According to r2SCAN, RuIn3 (space group P42/mnm, no. 136) (uniaxial [001] strain of -3%) (remark: doubtful) has a CBM effective mass of 0.72 m0.
According to PBEsol, Ga2AlN3 (space group P3m1, no. 156) (remark: without LO-TO splitting) has a top zone-centre optical mode of 746 cm^-1.
According to HSE06@PBE, BiInSe2Te (space group R3m) has a calculated lowest direct band-gap energy E_dir of 0.864 eV.
According to LDA, Ti2AlN (space group P63/mmc) has a near-Fermi-level density of states (DOS, window half-width ≈ 0.2 eV) of 0.458 states/eV per atom.
According to PBE, TiAl3C3 (space group P63/mmc, no. 194) (biaxially strained by +1% in the (0001) plane) (remark: doubtful: the average over energy may be far from the value at the Fermi level itself, and can even change the other way) has a near-Fermi-level density of states (DOS, window half-width ≈ 0.4 eV) of 0.229 states/eV per atom.
At the PBE0 level, HgZnSiSe2S2 (space group P-4, no. 81) (ε_biax = +3% in the (110) plane, all other strains zero) shows a calculated energy gap of 2.56 eV.
According to optB88-vdW, W3ZrS4Se4 (space group P-6m2, no. 187) (biaxially strained by +2.4% in the (0001) plane) has a near-Fermi-level density of states (DOS, window half-width ≈ 0.4 eV) of 0.175 states/eV per atom, an elastic strain energy of 14.05 meV per atom and a ⟨σ∥⟩ (tension positive) of 4.571 GPa.
At the GFN1-xTB (tight binding) level, B2NP (space group P3m1) shows a hole effective mass (harmonic mean over directions) of 0.366 m0, a GH of 174.3 GPa, an isotropic Young's modulus in the Voigt–Reuss–Hill (VRH) scheme of 412.7 GPa, an elastic stiffness coefficient c11 of 435.3 GPa and an elastic stiffness coefficient c12 of 85.16 GPa.
According to GW (G0W0@PBE), Li2ClF (space group P4/mmm, no. 123) (uniaxial [100] strain of +1.5%) has a calculated energy gap of 9.71 eV.
At the PBEsol level, Ga2AlN2Sb (space group Imm2, no. 44) (remark: without LO-TO splitting) shows a top zone-centre optical mode of 722 cm^-1.
According to PET-OMat-S (machine-learned potential), InGa2BSb4 (space group P3m1) has a frequency of the lowest Γ-point optical mode (negative values denote imaginary frequencies) of 14.71 cm^-1.
According to rev-vdW-DF2, H2TeO3 (space group P1, no. 1) has a CBM effective mass of 0.81 m0.
According to SevenNet-0 (machine-learned potential), In2AlP2As (space group P3m1) (+3% biaxial strain in the (0001) plane, other dimensions held) has an elastic strain energy of 18.84 meV per atom and a ⟨σ∥⟩ (tension positive) of 3.733 GPa.
According to SevenNet-0+D3(BJ) (machine-learned potential), W4Se7Te (space group P3m1, no. 156) (biaxially strained by +3% in the (0001) plane) has a volume per atom of 21.5 Å^3/atom.
According to HSE06@PBE, LaB2O4Cl (space group P-1, no. 2) (at p = 4 GPa) has a calculated energy gap of 7.68 eV.
At the GFN1-xTB (tight binding) level, HfZr3Se8 (space group P-3m1) (-0.8% biaxial strain in the (0001) plane) (remark: doubtful: it relaxed to a cell whose proportions differ from the given one's by over 8%) shows a frequency of the lowest Γ-point optical mode (negative values denote imaginary frequencies) of 39.61 cm^-1.
At the PBEsol level, Ba2CaZr3O9 (space group Cmmm) shows a volume per atom of 14.3 Å^3/atom.
According to AM05, B2 TiAu (space group Pm-3m) has a formation energy from the elements of -0.32 eV atom⁻¹.
At the PBE+D3(BJ) level, ScSbSe2Te (space group R3m, no. 160) (biaxially strained by -0.8% in the (0001) plane) shows a volume per atom of 26.1 Å^3/atom.
According to r2SCAN, TaMo3CN (space group Cm, no. 8) (ε_biax = +2.25% in the (001) plane, all other strains zero) has a near-Fermi-level density of states (DOS, window half-width ≈ 0.2 eV) of 0.550 states/eV per atom, an elastic strain energy of 24.51 meV per atom and a ⟨σ∥⟩ (tension positive) of 13.29 GPa.
At the SevenNet-l3i5 (machine-learned potential) level, SnSi3C2Ge2 (space group Pm, no. 6) (remark: doubtful: it relaxed to a cell whose proportions differ from the given one's by over 8%) shows a formation energy from the elements of 0.23 eV atom⁻¹.
According to PBEsol, VSi5C6 (space group P3m1, no. 156) (without spin polarization) has a volume per atom of 10.5 Å^3/atom.
At the r2SCAN+D3(BJ) level, TaWS2Se2 (space group P3m1, no. 156) (biaxially strained by -0.5% in the (0001) plane) shows an εzz (z normal to the (0001) plane) of 0.174 %.
At the PET-MAD-S 1.6 (machine-learned potential) level, TiWN (space group P31m, no. 157) (biaxially strained by +2.4% in the (0001) plane) shows an elastic strain energy of 15.18 meV per atom and a ⟨σ∥⟩ (tension positive) of 8.837 GPa.
At the PBE level, Ti2CuAl (space group Cmmm) (at 6 GPa) shows a calculated energy gap of 0.00 eV.
At the MS2 level, BaAl2PbO6 (space group R32, no. 155) (remark: doubtful: it includes the strain energy of another functional's geometry) shows a formation energy from the elements of -2.38 eV atom⁻¹.
According to rev-vdW-DF2, WNbAl10 (space group P312, no. 149) has a calculated energy gap of 0.00 eV.
According to PET-OMAD-S (machine-learned potential), WTiO4 (space group Cmmm, no. 65) (-3% strain along the [100] axis, no transverse cell relaxation) has an elastic strain energy of 18.68 meV per atom and a uniaxial normal stress (compression negative) of -19.53 GPa.
According to SevenNet-0 (machine-learned potential), WMoN2 (space group Pmm2, no. 25) (uniaxial [100] strain of +0.75%) has a volume per atom of 10.4 Å^3/atom.
According to revPBE, Cd2BiAsSe6 (space group P31m, no. 157) has a near-Fermi-level density of states (DOS, window half-width ≈ 0.2 eV) of 0.692 states/eV per atom.
At the PET-MAD-S 1.6+D3(BJ) (machine-learned potential) level, CuCl (space group P4/nmm) shows a volume per atom of 18.6 Å^3/atom. As measured, CuCl (P63mc) has a volume of 21.25 Å³/atom (diffraction).
According to PBE, a freestanding sheet of VS2 (constrained to the VSe2 lattice) has a mean nearest-neighbor separation of 2.387 Å, an out-of-plane distance between the outermost atoms of 2.801 Å and a ⟨d⟩ from the S site to its 3 NNs of 2.387 Å.